Calculated properties

| Crystal | Symmetry | Case | Method | Result | experiment |
|---|---|---|---|---|---|
| RuCr2Sb6 | I4/mmm, No. 139 | - | r2SCAN+rVV10 | computed band gap 0.00 eV | - |
| Ga2Ir2OsMn7 | P-4m2, No. 115 | - | r2SCAN | calculated density 10.98 g/cm3; decomposition energy ΔE_d (compound minus competing phases) -8 meV/atom; energy of cohesion 4.57 eV atom⁻¹; density of states at the Fermi level 0.35 per eV per atom | - |
| TcCaO3 | Pnma, No. 62 | - | HSE06 | volume 11.5 Å³/atom | volume = 11.53 Å³/atom (4 K, diffraction) |
| YB3O6 | Ibam, No. 72 | - | derived from r2SCAN and from diffusion Monte Carlo on cohesion (with LDA's fixed nodes) | DMC atomization energy per unit volume 0.715 eV/Å³ | - |
| Al2CuO4 | I41/amd, No. 141 | - | r2SCAN+U | E_form -2.62 eV atom⁻¹ | Al2CuO4 (Fd-3m): formation enthalpy = -1824 kJ/mol (powder, DSC of the reaction with CO) |
| Pd2RhCo2Fe | Amm2, No. 38 | double counting: fixed, bands: pbesol, kelvin: 600 | PBEsol+DMFT at 600 K with a fixed double counting | smaller of the magnetic-ion shares of the valence and conduction band edge states in DMFT, taken as 0 when no gap exists or a wide band sets it 0.00 %; mean long-time local moment on iron in dynamical mean-field theory 2.81 μ_B | - |
| Ti2CoY2N5 | C2/m, No. 12 | - | r2SCAN | volume 11.3 Å³/atom | - |
| tetragonal Mo2B | I4/mcm | - | r2SCAN | bulk elastic modulus 305 GPa | bulk modulus = 310 GPa (powder, XRD in a diamond anvil cell to 40 GPa) |
| Ti3CTe | I4/mcm, No. 140 | - | r2SCAN+rVV10 | volume 15.3 Å³/atom | - |
| Pd2CaBaO5 | Cmcm, No. 63 | - | r2SCAN | E_form -1.68 eV atom⁻¹ | - |
| Sn2Cu3O5 | C2/m, No. 12 | - | r2SCAN+rVV10 | computed band gap 0.00 eV | - |
| WZrBaN4 | P212121, No. 19 | - | r2SCAN | magnetic moment per atom 0.00 μB/atom | - |
| Mo2Ti2ZrN5 | C2/m, No. 12 | - | r2SCAN | G-modulus 120 GPa; E-modulus 315 GPa | - |
| Mo3LaN5 | P4/mmm, No. 123 | - | r2SCAN | E_form -0.79 eV atom⁻¹ | - |
| GaZnAsS | R3m, No. 160 | - | HSE06 | volume 21.6 Å³/atom | - |
| Ni3Co3C | P-3m1, No. 164 | double counting: fixed, bands: pbesol, kelvin: 600 | PBEsol+DMFT at 600 K with a fixed double counting, paramagnetic | gap in the paramagnetic DMFT spectral function 0.0 eV; DMFT mass enhancement 2.26; γ_DMFT per f.u. 105.8 mJ/(mol K²); largest long-lived local moment along one axis in paramagnetic DMFT 1.01 μ_B; maximum DMFT instantaneous local moment √⟨m_z²⟩ 1.68 μ_B | - |